First-principles data

We ran LDA on rs-GaN with 12.5 cation% Li and 12.5 cation% Nb (stress-free, one quasi-random Ga36Li6Nb6N48 cell) (remark: not checked against measurements) and found that its a is 4.223 Å.
When bulk fcc Pd (stress-free) is calculated with r2SCAN+rVV10 (remark: not checked against measurements), the lattice constant a is 3.899 Å.
When polar Pca2₁ HfO2 containing Fe on 6.25% of cation sites together with compensating O-site vacancies on 1.56% of O sites (stress-free, one quasi-random Hf30Fe2O63 cell) is calculated with HSE06 (remark: not checked against measurements), the a is 5.242 Å, the b is 5.027 Å and the c-axis lattice parameter is 5.067 Å.
We ran r2SCAN on wurtzite-structure AlN with 4.17% of its cation sites occupied by Sc (stress-free, one quasi-random Al46Sc2N48 cell) and found that its a is 3.125 Å and its c-axis lattice parameter is 4.990 Å.
When rock salt Al0.67Sc0.33N with In on 2.08% of the cation sites (stress-free, one quasi-random Al31Sc16InN48 cell) is calculated with LDA (remark: not checked against measurements), the a is 4.191 Å.
When polar Pca2₁ Hf0.5Zr0.5O2 containing Sc on 6.25% of cation sites together with compensating O-site vacancies on 1.56% of O sites ((111) film at -2% biaxial strain, one quasi-random Hf15Zr15Sc2O63 cell) is calculated with PBEsol (remark: not checked against measurements), the a is 5.183 Å, the b is 4.996 Å and the c-axis lattice parameter is 5.045 Å.
We ran r2SCAN+rVV10 on wurtzite-structure Al0.75Sc0.25N with 8.33% of its cation sites occupied by Ga ((0001) film at 0% biaxial strain, one quasi-random Al32Sc12Ga4N48 cell) (remark: not checked against measurements) and found that its a is 3.224 Å and its c-axis lattice parameter is 5.026 Å.
When perovskite SrTiO3 with 1 Ce for Ti in 8 formula units (stress-free, space group R3, pseudocubic axes a ≤ b ≤ c) is calculated with LDA (remark: not checked against measurements), the lattice constant a is 3.915 Å, the lattice constant b is 3.915 Å, the c-axis lattice constant is 3.915 Å, the Vf.u. is 59.99 Å^3, the mean interoctahedral B–X–B bond angle is 162.4 degrees and the largest departure of a unit-cell angle from 90° is 0.2 degrees.
When wurtzite AlN with Ca on 8.33% of the cation sites and Zr on 8.33% of the cation sites (stress-free, one quasi-random Al40Ca4Zr4N48 cell) is calculated with r2SCAN+rVV10 (remark: not checked against measurements), the a is 3.207 Å and the c-axis lattice parameter is 5.048 Å.
We ran r2SCAN on hexagonal RuZrAs and found that its lattice constant a is 6.592 Å and its c-axis lattice parameter is 3.923 Å. In experiments on RuZrAs (P-62m), a = 6.586, c = 3.891 Å.
We ran PBEsol on Sn2Ir in Fm-3m, No. 225 and found that its lattice constant a is 6.347 Å. Experimentally, it has a = 6.338 Å (fluorite type).
When polar orthorhombic (Pca21) ZrO2 with Se on 1.56% of the anion sites (stress-free, Zr32O63Se cell) is calculated with PBEsol (remark: not checked against measurements), the a is 5.278 Å, the b is 5.075 Å and the c-axis lattice parameter is 5.082 Å.
We ran PBEsol on wurtzite-structure GaN with 8.33% of its cation sites occupied by Y ((0001) film at -1% biaxial strain, one quasi-random Ga44Y4N48 cell) (remark: not checked against measurements) and found that its a is 3.203 Å and its c-axis lattice parameter is 5.254 Å.
We ran r2SCAN on Ga4Ba in I4/mmm, No. 139 and found that its lattice constant a is 4.566 Å and its c-axis lattice parameter is 10.727 Å. In the lab, it shows a = 4.555, c = 10.8 Å (BaAl4 type).
We ran PBEsol on hcp Cd and found that its lattice constant a is 2.957 Å and its c-axis lattice parameter is 5.541 Å. As measured, Cd (P63/mmc) has a = 2.979, c = 5.617 Å (hexagonal close-packed).
When polar Pca2₁ Hf0.5Zr0.5O2 containing Co on 3.12% of cation sites together with compensating O-site vacancies on 1.56% of O sites (stress-free, one quasi-random Zr16Hf15CoO63 cell) is calculated with PBEsol (remark: not checked against measurements), the a is 5.235 Å, the b is 5.031 Å and the c-axis lattice parameter is 5.066 Å.
We ran r2SCAN+rVV10 on Zn+Ta co-substituted AlN in the zinc blende structure (cation site fractions: Zn 8.33%, Ta 4.17%) (stress-free, one quasi-random Al42Zn4Ta2N48 cell) (remark: not checked against measurements) and found that its a is 4.404 Å.
When wurtzite-structure Ga0.75Sc0.25N with 50% of its cation sites occupied by Al (stress-free, one quasi-random Al24Sc12Ga12N48 cell) is calculated with HSE06 (remark: not checked against measurements), the a is 3.238 Å and the c-axis lattice parameter is 5.067 Å.
We ran r2SCAN+rVV10 on the 8-formula-unit perovskite SrTiO3 cell containing 1 Y and 1 Ta in place of Ti atoms (lowest arrangement found, stress-free, space group P1, pseudocubic axes a ≤ b ≤ c) (remark: not checked against measurements) and found that its lattice constant a is 3.955 Å, its lattice constant b is 3.957 Å, its c-axis lattice constant is 3.983 Å, its Vf.u. is 62.34 Å^3, its mean interoctahedral B–X–B bond angle is 163.8 degrees and its largest departure of a unit-cell angle from 90° is 0.1 degrees.
We ran r2SCAN+rVV10 on polar Pca2₁ HfO2 containing Er on 6.25% of cation sites together with compensating O-site vacancies on 1.56% of O sites (stress-free, one quasi-random Hf30Er2O63 cell) (remark: not checked against measurements) and found that its a is 5.244 Å, its b is 5.032 Å and its c-axis lattice parameter is 5.071 Å.
We ran r2SCAN on HfCoP in Pnma (axes b < a < c) and found that its lattice constant a is 6.240 Å, its lattice constant b is 3.652 Å and its c-axis lattice parameter is 7.048 Å. Experiment gives it a = 6.295, b = 3.668, c = 7.175 Å (on the paper's own axes).
When Ag2ScAl in Fm-3m is calculated with r2SCAN, the lattice constant a is 6.5599 Å. As measured, it has a = 6.564 Å (diffraction).
When Si-substituted rutile TiO2 (1 Si_Ti per 8-f.u. cell) ((001) film at -2% biaxial strain, space group C2/m, the ideal rutile cell's axes a ≤ b) is calculated with r2SCAN+rVV10 (remark: not checked against measurements), the lattice constant a is 4.448 Å, the lattice constant b is 4.448 Å, the c-axis lattice constant is 2.961 Å, the Vf.u. is 29.29 Å^3 and the largest departure of a unit-cell angle from 90° is 0.2 degrees.
When inverse perovskite Ba3PbO in Pm-3m is calculated with r2SCAN (remark: without dispersion, so weakly bound layers or chains may lie too far apart), the lattice constant a is 5.490 Å. Experiment gives Ba3PbO (Pm-3m) a = 5.459 Å (antiperovskite).
When polar orthorhombic (Pca21) HfO2 with Gd on 6.25% of the cation sites and compensating vacancies on 1.56% of the O sites ((001) film at 0% biaxial strain, one quasi-random Hf30Gd2O63 cell) is calculated with r2SCAN (remark: not checked against measurements), the a is 5.267 Å, the b is 5.049 Å and the c-axis lattice parameter is 5.092 Å.
When GaN in the B4 (wurtzite) structure ((0001) film at 0% biaxial strain) is calculated with PBEsol (remark: not checked against measurements), the a is 3.183 Å and the c-axis lattice parameter is 5.186 Å.
We ran r2SCAN+rVV10 on Mg+Nb co-substituted GaN in the zinc blende structure (cation site fractions: Mg 25%, Nb 12.5%) (stress-free, one quasi-random Ga30Mg12Nb6N48 cell) (remark: not checked against measurements) and found that its a is 4.586 Å.
When wurtzite AlN with 16.7% Zn and 16.7% Hf on the cation sublattice ((0001) film at +3% biaxial strain, one quasi-random Al32Zn8Hf8N48 cell) is calculated with LDA (remark: not checked against measurements), the a is 3.288 Å and the c-axis lattice parameter is 4.838 Å.
We ran LDA on the polar Pca2₁ phase of Hf0.5Zr0.5O2 with 6.25 cat.% Ge ((001) film at 0% biaxial strain, one quasi-random Hf15Zr15Ge2O64 cell) (remark: not checked against measurements) and found that its a is 5.214 Å, its b is 4.977 Å and its c-axis lattice parameter is 5.003 Å.
When polar orthorhombic (Pca21) ZrO2 with Ba on 3.12% of the cation sites and compensating vacancies on 1.56% of the O sites ((111) film at -3% biaxial strain, one quasi-random Zr31BaO63 cell) is calculated with PBEsol (remark: not checked against measurements), the a is 5.208 Å, the b is 5.002 Å and the c-axis lattice parameter is 5.044 Å.
We ran r2SCAN on wurtzite-type Al0.75Sc0.25N containing Hf at 6.25% of cation sites and charge-balancing cation vacancies at 2.08% of cation sites ((0001) film at 0% biaxial strain, one quasi-random Al32Sc12Hf3N48 cell) (remark: not checked against measurements) and found that its a is 3.276 Å and its c-axis lattice parameter is 4.942 Å.
When V8N in P42/mnm, No. 136 is calculated with r2SCAN, the lattice constant a is 8.679 Å and the c-axis lattice parameter is 2.959 Å.